Simulation summary

CuKF₂ [I4₁/amd, no. 141] / HSE06 / calculated band-gap energy 3.4 eV
Sr₃P₂S₈ [R3̄m, no. 166] / G0W0 with spin-orbit coupling / calculated band-gap energy 3.1 eV
filled skutterudite Fe₄BaP₁₂ / PBE / calculated band-gap energy 0.0 eV
BiTeBr [P3m1] / evGW0 / calculated band-gap energy 1.9 eV [measured: band gap = 0.47 eV (295 K, indirect, absorption edge)]
InTeBr [P2₁/c, no. 14] / PBE / calculated band-gap energy 1.9 eV
Bi₂Ge₂Te₅ [P3m1, no. 156] / HSE06 / calculated band-gap energy 0.6 eV
AlK₄RbO₄ [Pmmn, no. 59] / HSE06 / calculated band-gap energy 3.3 eV
ordered LuTa₀.₂₅Nb₀.₇₅O₄ [P2, no. 3] / r²SCAN+rVV10 / calculated band-gap energy 4.0 eV
Li₂SiP₂ [I4̄2d, no. 122] / HSE06 / calculated band-gap energy 2.3 eV
Ba₂SiSe₄ [P2₁/m, no. 11] / HSE06 / calculated band-gap energy 3.3 eV
BaTa2O3(AsO4)2 [R-3m] / HSE06 / calculated band-gap energy 4.4 eV
SnMgRb₂O₄ [Pnnm, no. 58] / HSE06 / calculated band-gap energy 4.4 eV
VCdI₄ [Cm, no. 8] / PBEsol / calculated band-gap energy 0.7 eV
Ti3AuN [Pm-3m] / r²SCAN / calculated band-gap energy 0.0 eV
LiMgAlF6 [P312] / HSE06 / calculated band-gap energy 10.3 eV
CuCaN [I4/mmm, no. 139] / HSE06 / calculated band-gap energy 0.6 eV
ReFe4Co [P3] / r²SCAN / calculated band-gap energy 0.0 eV
Cr₂RbF₆ [P2/m, no. 10] / r²SCAN+U / calculated band-gap energy 0.4 eV
Be3Al2Si6O18 [P6/mcc] / an optimally tuned hybrid / calculated band-gap energy 9.4 eV [measured: band gap = 8.9 eV (single crystal, 300 K, estimate from VUV reflection and luminescence excitation spectra)]
ZnCoO₅P [C2/c, no. 15] / r²SCAN+U / calculated band-gap energy 1.6 eV
Pb₂BaCl₆ [P3̄m1, no. 164] / G0W0 with spin-orbit coupling / calculated band-gap energy 4.9 eV
CuBaLiS₂ [I4̄m2, no. 119] / HSE06 / calculated band-gap energy 1.8 eV
Cs2NaLaP2 [P42/nmc] / HSE06 / calculated band-gap energy 2.1 eV
CsSiBO₄ [Pna2₁, no. 33] / r²SCAN0 / calculated band-gap energy 8.3 eV